Q: What does r²SCAN+U+rVV10 give for Tl3Mn2Br8 (space group C2/m)?
A: The mean Bader atomic volume of thallium is 32.5 Å^3, the mean Bader atomic volume of manganese is 14.4 Å^3 and the mean Bader atomic volume of bromine is 39.0 Å^3.

Task: estimate the DFT-r2SCAN result for MnSe2Tl (space group R-3m).
Answer: interband contribution to ε2 at 0.5 eV 42, interband contribution to ε2 at 0.75 eV 24, interband contribution to ε2 at 1 eV 12, interband contribution to ε2 at 1.25 eV 10, interband contribution to ε2 at 1.5 eV 6.9 and interband contribution to ε2 at 2 eV 7.3

Q: What does DFT-r2SCAN give for RhSb3Zr5 (space group P63/mcm)?
A: The nearest-neighbour bond length d(Zr–Rh) is 2.70 Å, the shortest Zr–Zr bond length is 2.92 Å and the nearest-neighbour bond length d(Zr–Sb) is 2.98 Å.

Task: estimate the DFT-r2SCAN result for La2Pt15Ag2 (space group R-3m).
Answer: CIELAB lightness 81, a* coordinate in CIELAB color space 1, CIE 1976 b* coordinate 1 and CIE 1976 a,b chroma 2

Task: estimate the r²SCAN+rVV10 shifted to the HSE06 gap result for Cl8Ge2NaSc (space group P-1).
Answer: real part of the refractive index at 589 nm with the electric field 48° off the a axis 1.93, 589 nm refractive index along an indicatrix axis inclined at 30° to b 2.01 and real part of the refractive index at 589 nm with the electric field 42° off the a axis 2.05

Q: What does DFT-r2SCAN give for Co3FeHf4 (space group I4/mmm)?
A: The number of electrons in occupied 5d states per Hf atom is 3.2, the EF-referenced center of mass of the occupied Hf 5d partial DOS is -2.52 eV, the number of electrons in occupied 3d states per Fe atom is 6.9, the EF-referenced center of mass of the occupied Fe 3d partial DOS is -1.63 eV, the number of electrons in occupied 3d states per Co atom is 7.8 and the EF-referenced center of mass of the occupied Co 3d partial DOS is -2.40 eV.

Q: What does r²SCAN+U shifted to the HSE06 gap give for F6MoZn (space group R-3)?
A: The theoretical optical absorption onset relative to Eg is 2.25 eV, the direct absorption onset at α = 10 μm⁻¹ is 5.48 eV, the direct-transition absorption coefficient α(589 nm) is 0.00 per μm and the theoretical maximum power conversion efficiency of a 0.5 μm thick solar cell from direct absorption is 2.5 %.

Task: estimate the DFT-r2SCAN result for MgPt2SnSr (space group I-4m2).
Answer: number of electrons in occupied 5d states per Pt atom 9.3, EF-referenced center of mass of the occupied Pt 5d partial DOS -3.32 eV, number of electrons in occupied 5s states per Sn atom 1.6, EF-referenced center of mass of the occupied Sn 5s partial DOS -7.83 eV, number of electrons in occupied 5p states per Sn atom 3.2 and EF-referenced center of mass of the occupied Sn 5p partial DOS -3.49 eV

Q: What does DFT-r2SCAN give for BiCa3Pd12 (space group P4/mmm)?
A: The width of the hyperbolic region is 0.00 eV and the mean ε2 over 800–2500 nm (interband only, no Drude term) is 34.

Q: What does r²SCAN+rVV10 give for NaSnICl2 (space group P21/m)?
A: The conduction-band mass along the layers is 0.80 m_0, the n-type DOS effective mass is 2.6 m_0, the effective density of states at the conduction band edge at 300 K is 1.1e+20 cm⁻³, the energy of the next conduction band above the lowest one is 0.45 eV, the mh is 3.8 m_0 and the hole effective mass parallel to the layers is 3.3 m_0.

Q: What does DFT-r2SCAN give for AlGa2Y2 (space group Immm)?
A: The plasma energy is 4.38 eV, the √⟨v_F²⟩ is 5.14 ×10⁵ m/s, the interconnect figure of merit ρλ is 14.6 ×10⁻¹⁶ Ω m², the smallest principal plasma frequency is 2.83 eV, the maximum Drude plasma frequency is 5.10 eV and the resistivity–mean free path product along the best axis is 11.1 ×10⁻¹⁶ Ω m².

Q: What does DFT-r2SCAN give for InNi5 (space group Cmmm)?
A: The shear elastic modulus is 76.8 GPa, the elastic modulus (E) is 202 GPa, the transverse contraction ratio is 0.31, the crystal density is 9.46 g/cc, the bulk modulus is 181 GPa and the universal elastic anisotropy (AU) is 0.98.

Task: estimate the DFT-r2SCAN result for CrMn4Co3 (space group P4/mmm).
Answer: reflectance at 450 nm 53 %, reflectance at 550 nm 51 %, reflectance at 633 nm 50 % and reflectance at 650 nm 50 %

Q: What does r²SCAN+U give for CaCoO7P2 (space group P-1)?
A: The elastic modulus c11 is 78.5 GPa, the elastic modulus c12 is 50.6 GPa, the elastic modulus c13 is 70.0 GPa, the elastic modulus c22 is 191 GPa, the elastic modulus c23 is 51.2 GPa and the elastic modulus c33 is 164 GPa.

Q: What does r²SCAN+rVV10 give for C9H5ClN2O2 (space group P-1)?
A: The theoretical energy gap is 2.66 eV.

Q: What does r²SCAN+rVV10 give for CrNiTe4 (space group C2/m)?
A: The largest local spin moment inside an integration sphere is 2.94 Bohr magnetons.

Task: estimate the DFT-r2SCAN result for Heusler Ni2ScSn (space group Fm-3m).
Answer: mean Bader atomic volume of scandium 10.2 Å^3, mean Bader atomic volume of nickel 15.1 Å^3 and mean Bader atomic volume of tin 19.6 Å^3

Q: What does DFT-r2SCAN give for SrMg2Au3 (space group Cmcm)?
A: The absorption cross section per unit volume of a small sphere in water from 400 to 700 nm is 26 μm²/μm³ and the absorption cross section per unit volume of a small sphere in water from 700 to 1350 nm is 4.6 μm²/μm³.

Task: estimate the DFT-HSE06 result for GeAs (space group R3m).
Answer: theoretical energy gap 0.21 eV
Experiment gives GeAs (monoclinic layered, C2/m) a band gap of 0.8 eV (single crystal, 77 K, scanning tunnelling spectroscopy).

Task: estimate the r²SCAN+rVV10 result for HIPaSe (space group R3m).
Answer: interband contribution to ε2 at 0.5 eV 5.4, interband contribution to ε2 at 0.75 eV 2.7, interband contribution to ε2 at 1 eV 2.1, interband contribution to ε2 at 1.25 eV 1.4, interband contribution to ε2 at 1.5 eV 0.78 and interband contribution to ε2 at 2 eV 0.20

Q: What does r²SCAN+U give for Ba2Co4O11Pr2 (space group P2/m)?
A: The maximum atomic-sphere spin moment excluding 4f moments is 2.61 Bohr magnetons.

Task: estimate the DFT-r2SCAN result for CaGePt2 (space group Cmcm).
Answer: number of electrons in occupied 5d states per Pt atom 9.2, EF-referenced center of mass of the occupied Pt 5d partial DOS -3.15 eV, number of electrons in occupied 4s states per Ge atom 1.6, EF-referenced center of mass of the occupied Ge 4s partial DOS -9.08 eV, number of electrons in occupied 4p states per Ge atom 3.0 and EF-referenced center of mass of the occupied Ge 4p partial DOS -4.14 eV

Task: estimate the r²SCAN+rVV10 shifted to the HSE06 gap result for KLi2SbCl6 (space group R-3).
Answer: direct absorption onset at α = 1 μm⁻¹ 4.20 eV, theoretical optical absorption onset relative to Eg 0.02 eV, direct absorption onset at α = 10 μm⁻¹ 4.34 eV, direct-transition absorption coefficient α(589 nm) 0.00 per μm and theoretical maximum power conversion efficiency of a 0.5 μm thick solar cell from direct absorption 0.0 %

Task: estimate the r²SCAN+rVV10 result for GaPSe4 (space group I-4).
Answer: formation energy -0.35 eV/atom

Q: What does DFT-r2SCAN give for BaIn6Pt (space group P4/mmm)?
A: The reflectance at 450 nm is 62 %, the reflectance at 550 nm is 61 %, the reflectance at 633 nm is 58 % and the reflectance at 650 nm is 58 %.

Task: estimate the r²SCAN shifted to the HSE06 gap result for Ag2CdGeS4 (space group Pna21).
Answer: theoretical optical absorption onset relative to Eg 0.05 eV, direct absorption onset at α = 10 μm⁻¹ 3.16 eV, direct-transition absorption coefficient α(589 nm) 1.7 per μm and theoretical maximum power conversion efficiency of a 0.5 μm thick solar cell from direct absorption 20.9 %

Task: estimate the DFT-r2SCAN result for Ir3TaY2 (space group P63/mmc).
Answer: Y 4d contribution to N(EF) in states per eV per Y atom 0.53, Ta 5d contribution to N(EF) in states per eV per Ta atom 0.81 and Ir 5d contribution to N(EF) in states per eV per Ir atom 0.41

Q: What does DFT-r2SCAN give for AsNiSr (space group P-6m2)?
A: The interband contribution to ε2 at 0.5 eV is 0.44, the interband contribution to ε2 at 0.75 eV is 32, the interband contribution to ε2 at 1 eV is 11, the interband contribution to ε2 at 1.25 eV is 9.7, the interband contribution to ε2 at 1.5 eV is 7.3 and the interband contribution to ε2 at 2 eV is 7.0.

Q: What does DFT-HSE06 give for MgO12Te3W (space group P2)?
A: The theoretical energy gap is 2.44 eV.

Q: What does r²SCAN+U give for Br6K3Pu (space group R-3)?
A: The μ0M is 0.14 T.

Task: estimate the DFT-r2SCAN result for C10H22N4S2 (space group P21/c).
Answer: non-SOC r2SCAN band gap 5.14 eV

Task: estimate the DFT-r2SCAN result for HfFeZn2 (space group Cmcm).
Answer: principal component of the electric field gradient at the hafnium site -6.90 ×10²¹ V/m², Hf-site field-gradient asymmetry parameter 0.64, size of the Hf NMR quadrupolar coupling CQ 562 MHz, highest pure quadrupole resonance frequency of hafnium 115 MHz, principal component of the electric field gradient at the iron site 2.74 ×10²¹ V/m² and Fe-site field-gradient asymmetry parameter 0.13